DFT results

## Sr3SnTe4 (I4/mmm), gap: HSE06, wavelength: 589, thickness: 500
HSE06 (with r2SCAN's spin-orbit coupling added) results
calculated band-gap energy (incl. SOC): 1.24 eV
calculated direct–fundamental bandgap difference ΔE_g with spin-orbit coupling (SOC): 0.00 eV

## Ba7HfSn6O21 (R-3)
HSE06 hybrid DFT results
calculated band-gap energy (incl. SOC): 3.41 eV
D_calc: 7.38 g cm⁻³
decomposition energy ΔE_d (compound minus competing phases): -1 meV/atom

## YHI2 (P6_3/mmc)
r2SCAN's bands with HSE06's correction to the gap (with spin-orbit coupling) results
calculated band-gap energy (incl. SOC): 3.50 eV

## TlIn(BO3)2 (R-3), temperature: 300, carriers: electrons, doping: 19
r2SCAN's bands with HSE06's correction to the gap (with spin-orbit coupling) results
calculated band-gap energy (incl. SOC): 3.28 eV

## BeIBr (Cmmm), temperature: 300, carriers: holes, doping: 19
derived from HSE06 and from r2SCAN's bands with HSE06's correction to the gap (with spin-orbit coupling) results
calculated band-gap energy (incl. SOC): 4.95 eV

## YAgTe2 (P-3m1), temperature: 300, carriers: holes, doping: 19
derived from HSE06 and from r2SCAN's bands with HSE06's correction to the gap (with spin-orbit coupling) results
calculated band-gap energy (incl. SOC): 0.93 eV

## sulvanite-type copper tantalum selenide, temperature: 300, bands: hse06, carriers: electrons, doping: 19
derived from HSE06 and from r2SCAN's bands fitted to HSE06's (with spin-orbit coupling) results
calculated band-gap energy (incl. SOC): 2.49 eV
experiment: band gap = 2.35 eV (sulvanite)

## AgTmTe2 (P-3m1)
r2SCAN's bands with HSE06's correction to the gap (with spin-orbit coupling) results
remark: 4f levels left out
calculated band-gap energy (incl. SOC): 0.91 eV

## cadmium telluride (CdTe), temperature: 300, bands: hse06, carriers: electrons, doping: 19
derived from HSE06 and from r2SCAN's bands fitted to HSE06's (with spin-orbit coupling) results
calculated band-gap energy (incl. SOC): 1.19 eV
experiment: band gap = 1.44 eV

## RbCuPdTe5 (P21/m), temperature: 300, bands: hse06, carriers: electrons, doping: 19
derived from HSE06 and from r2SCAN's bands fitted to HSE06's (with spin-orbit coupling) results
calculated band-gap energy (incl. SOC): 1.28 eV

## lithium hexachloroniobate (LiNbCl6) (R-3), temperature: 300, bands: hse06, carriers: holes, doping: 19
derived from HSE06 and from r2SCAN's bands fitted to HSE06's (with spin-orbit coupling) results
calculated band-gap energy (incl. SOC): 3.09 eV

## 3R β-copper(I) thiocyanate, temperature: 300, bands: hse06, carriers: holes, doping: 19
derived from HSE06 and from r2SCAN's bands fitted to HSE06's (with spin-orbit coupling) results
calculated band-gap energy (incl. SOC): 3.38 eV
experiment: optical gap = 3.6 eV (β, p-type, absorption edge at 345 nm, diffuse reflectance)

## MgZnGeSe4 (I-4), temperature: 300, carriers: holes, doping: 19
derived from HSE06 and from r2SCAN's bands with HSE06's correction to the gap (with spin-orbit coupling) results
calculated band-gap energy (incl. SOC): 2.78 eV

## half-Heusler ScNiBi (F-43m), temperature: 300, carriers: electrons, doping: 19
derived from HSE06 and from r2SCAN's bands (with spin-orbit coupling) results
calculated band-gap energy (incl. SOC): 0.21 eV

## LiAgS (F-43m), temperature: 300, carriers: holes, doping: 19
derived from HSE06 and from r2SCAN's bands with HSE06's correction to the gap (with spin-orbit coupling) results
calculated band-gap energy (incl. SOC): 1.49 eV

## Li3VO4 (I-42m), temperature: 900, carriers: electrons, doping: 19
r2SCAN's bands with HSE06's correction to the gap (with spin-orbit coupling) results
calculated band-gap energy (incl. SOC): 5.74 eV
experiment: Li3VO4 (Pmn21): optical gap = 3.87 eV (single crystal, UV-visible transmission edge)